Simulation summary

In2NP (#187); r2SCAN+D3(BJ); V/N 25 A^3/atom
face-centered cubic Ti; PBEsol; V/N 17 A^3/atom; vs expt.: Ti (P63/mmc): volume 17.66 Å³/atom (diffraction)
YScTa2Ga4As4 (#21), +1% [100] uniaxial strain; MACE-MPA-0 (machine-learned potential); V/N 17 A^3/atom
FePtCo (#156); EAM (force field); V/N 12 A^3/atom
CuAu-ordered GaAlN2 (P-4m2), -1% biaxial strain in the (110) plane; PBE; V/N 11 A^3/atom
Dy3Ni4P4 (#47); PBE; V/N 16 A^3/atom
GeBi2S2Te2 (I-4m2); PET-OMat-S (machine-learned potential); V/N 29 A^3/atom
SnAs2Se4 (I-4m2); PBE; V/N 25 A^3/atom